[optB86b-vdW] tetragonal Sn2BiNbO6 in P4/mmm, No. 123 (remark: doubtful: it includes the strain energy of another functional's geometry): ΔEf = -1.49 eV per atom
[DFT (PBE)] rhombohedral LiAuTa2O6 in R3, No. 146: cell volume per atom = 11.8 A^3/atom
[rVV10] trigonal cobaltic chloride in P3212, No. 153 (remark: without LO-TO splitting): top zone-centre optical mode = 348 cm^-1
[r²SCAN+rVV10] hexagonal boron nitride in P-6m2, No. 187, (0001) biaxial strain, ε = +4.5% (remark: without LO-TO splitting): top zone-centre optical mode = 1133 cm^-1; vs expt.: unstrained BN (hexagonal, P63/mmc): highest zone-centre phonon 1370 cm⁻¹ (Lorentz oscillator parameters from literature infrared data)
[GFN1-xTB (tight binding)] monoclinic W3SnS6Se2 in Pm, No. 6: mean density of states in a window of roughly ±0.4 eV centred on EF = 0.175 states/eV per atom
[DFT (PBEsol)] ZrWC in P3m1: ΔEf = -0.39 eV per atom
[DFT (PBEsol)] tetragonal Cr2FeRuN in P4/mmm, No. 123, at 3 GPa: cell volume per atom = 10.3 A^3/atom
[DFT (PBE)] trigonal Mg2CdHg3O6 in P3m1, No. 156 (remark: doubtful): mean density of states in a window of roughly ±0.4 eV centred on EF = 0.069 states/eV per atom
[WC] orthorhombic La2Ni2GaAs in Imm2, No. 44, (001) biaxial strain, ε = +1.5%: mean density of states in a window of roughly ±0.2 eV centred on EF = 0.648 states/eV per atom
[DFT (PBE)] Ta2S5 in Pmm2: cell volume per atom = 22.9 A^3/atom
[DFT (PBEsol)] tetragonal Pb2HfZrO6 in P4/mmm, No. 123, at the lattice parameters of Pb2HfTiO6: calculated minimum direct band gap = 2.274 eV
[revPBE] tetragonal LaYAu2Bi4 in P4mm, No. 99, ε_[100] = +2%, uniaxial: mean density of states in a window of roughly ±0.2 eV centred on EF = 0.401 states/eV per atom
[r2SCAN meta-GGA] Au2BiScO4 in P-3m1, -0.75% biaxial strain in the (0001) plane: a-axis lattice constant = 3.415 Å, crystallographic density Dx = 9.342 g/cm3, mean distance to the closest neighbouring atom = 2.089 Å, minimum first-shell coordination distance d_min of Sc = 2.177 Å, maximum first-shell bond length around scandium = 2.177 Å, (0001) out-of-plane strain = 0.562 %
[HSE06@PBE] Sn3PbO4, sheet, uniaxially strained in-plane by -0.8%, normal to a shortest lattice vector: calculated minimum direct band gap = 3.800 eV
[r2SCAN meta-GGA] cubic hafnium(IV) oxide, at 6 GPa: hole effective mass (harmonic mean over directions) = 0.707 m₀
[DFT (PBE)] trigonal ordered Mg0.5Zn0.5O in P3m1, No. 156, (0001) in-plane biaxial strain of +2%, no out-of-plane cell relaxation: wavenumber of the lowest-lying optical phonon at the Brillouin zone centre (negative if imaginary) = 135.1 cm^-1, direction-averaged optical dielectric constant = 3.849, mean long-wavelength refractive index = 1.962
[r²SCAN0] rhombohedral GaCdInO4 in R3m, No. 160: calculated band gap = 3.28 eV
[PBE+D3] hexagonal Cd3PAs in P-6m2, No. 187: calculated band gap = 0.00 eV
[DFT (PBE)] rhombohedral ordered Ga0.6In0.4P in R3m, No. 160: cell volume per atom = 23.1 A^3/atom
[DFT (PBEsol)] hexagonal Y2InGaO6 in P-6m2, No. 187: average electron effective mass = 0.37 m₀
[rev-vdW-DF2] trigonal SnSi7C4Ge4 in P3m1, No. 156: ΔEf = 0.17 eV per atom
[SCAN] Li2NdIn in Fm-3m (remark: not the ground state): cell volume per atom = 21.2 A^3/atom
[DFT-LDA] hexagonal La2Si3O9 in P63/m, No. 176: hole effective mass (harmonic mean over directions) = 2.634 m₀
[r²SCAN+D3(BJ)] bismuthinite (bismuth sulphide) in Pnma, No. 62, (001) biaxial strain, ε = +1.2%: maximum first-shell bond length around sulfur = 3.047 Å, (001) out-of-plane strain = -0.773 %
[AM05] tetragonal BaMnSb2 in I4/mmm, No. 139, ε_[110] = -1.5%, uniaxial: maximum site-projected spin moment = 4.056 μB; vs expt.: BaMnSb2 (I4/mmm): ordered moment 3.95 μB (for Mn, at 4 K, by neutron diffraction, on a single crystal)
[PBE+D3(BJ)] trigonal TiSn3S3Se5 in P3m1, No. 156 (remark: doubtful: the gap is so narrow that the bands may be inverted): hole effective mass (harmonic mean over directions) = 0.885 m₀
[DFT (PBE)] rhombohedral Y2ScInN4 in R3m, No. 160, (0001) biaxial strain, ε = -3%: cell volume per atom = 12.9 A^3/atom
[GFN1-xTB (tight binding)] hexagonal ordered Mo0.5W0.5S2 in P-6m2, No. 187, (0001) biaxial strain, ε = +1% (remark: doubtful: it relaxed to a cell whose proportions differ from the given one's by over 8%; without LO-TO splitting): top zone-centre optical mode = 438 cm^-1
[DFT (PBEsol)] monoclinic sodium hexafluoroscandate in P21/c, No. 14: ΔEf = -3.27 eV per atom
[PET-MAD-S 1.6 (machine-learned potential)] Ta4InTe4Se4 in F-43m: ΔEf = -0.67 eV per atom
[PBE+D3(BJ)] TiSn3S4Se4 in P3m1, +1% uniaxial strain along [0001]: a-axis lattice constant = 3.677 Å, c-axis length = 23.84 Å, crystallographic density Dx = 5.045 g/cm3, mean distance to the closest neighbouring atom = 2.599 Å, minimum first-shell coordination distance d_min of Sn = 2.582 Å, maximum first-shell bond length around tin = 2.686 Å
[HSE06 hybrid DFT] rhombohedral ordered Si0.5Ge0.25Sn0.25 in R3m, No. 160, ε_[1-100] = +1.6%, uniaxial: calculated band gap = 0.32 eV